- orthorhombic ScHfAu4Si2 (space group Amm2), -2.4% equibiaxial strain in (001): hybrid DFT (HSE06) volume per atom 17.0 Å^3/atom
- zinc-blende ZnS (space group F-43m): DFT (r2SCAN) volume per atom 19.5 Å^3/atom [measured: volume 19.78 Å³/atom (diffraction)]
- tetragonal Fe3Co3Ni (space group I4mm), -1.2% equibiaxial strain in (110): SevenNet-l3i5 (machine-learned potential) (remark: doubtful: it relaxed to a cell whose proportions differ from the given one's by over 8%) volume per atom 11.3 Å^3/atom
- tetragonal RbMgCuTe2 (space group I-4m2): hybrid DFT (HSE06) volume per atom 30.5 Å^3/atom